Simulation summary

Crystal & Space group & System & Theory & V/N [Å3/atom] & observed \\
\hline
FrTl2NbS4 & I-42m & - & r²SCAN+D3(BJ)-ATM & 31.8 & - \\
RbTaSI2Cl2 & C2 & - & GGA-PBEsol & 34.2 & - \\
strontium hexafluoroplumbate(IV) & P312 & - & GGA-PBEsol & 18.4 & SrPbF6 (P42/mmc): volume 15.20 Å³/atom (diffraction) \\
FeNiO3 & R-3 & - & r²SCAN & 9.4 & - \\
RaAuSeF & P4/nmm & biaxially strained by -0.5% in the (110) plane & PET-MAD-S 1.6 (machine-learned potential) & 24.2 & - \\
ScInTe2 & R-3m & - & r²SCAN & 30.9 & - \\
MnRhPtAl & F-43m & - & MACE-MPA-0 (machine-learned potential) & 14.3 & - \\
Zr4Zn3AgIn4 & Imm2 & - & r²SCAN & 19.8 & - \\
ZrTi3Si4 & Cm & -1% uniaxial deformation along [100] & WC & 15.4 & - \\
InAlAsSb & Pmm2 & +2.4% uniaxial deformation along [010] & MACE-MPA-0 (machine-learned potential) & 29.4 & - \\
ZnHfN2 & I-42d & +0.8% biaxial strain in the (001) plane & GGA-PBEsol & 13.3 & - \\
CaMg2Ag2 & I4/mmm & biaxially strained by +2% in the (100) plane & PET-OMat-S (machine-learned potential) & 23.8 & - \\
InGa3N4 & Amm2 & -2% biaxial strain in the (001) plane & GFN1-xTB (tight binding) & 13.6 & - \\
CsRbH2I4 & I422 & - & PET-OMat-S (machine-learned potential) & 42.9 & - \\
Zr3Sc3Ru2Pt4 & I4/mmm & - & HSE & 17.7 & - \\
Pb3HgSeTe3 & Amm2 & - & mBEEF & 34.4 & - \\
In2SeS & Cm & - & r²SCAN+D3(BJ) & 25.4 & - \\
CsAcOSe & R3m & - & AM05 & 30.2 & - \\
germanium(IV) oxide & Pna2_1 & - & HISS & 16.2 & GeO2 (P42/mnm): volume 9.20 Å³/atom (diffraction) \\
Y2Sc2AlN5 & R3m & +2% uniaxial deformation along [1-100] & HSE & 12.1 & - \\
Ba3Mg2As4 & C2/m & - & PET-OMAD-S+D3(BJ) (machine-learned potential) & 27.4 & - \\
SrAg2PbCl6 & R-3 & - & r²SCAN & 29.3 & - \\
ScNi2Si2 & I4/mmm & - & PET-OMAD-S (machine-learned potential) & 13.6 & - \\
copper(I) tetrathiophosphate & P-43m & - & vdW-DF3-opt1 & 17.0 & Cu3PS4 (Pmn21): volume 17.52 Å³/atom (diffraction) \\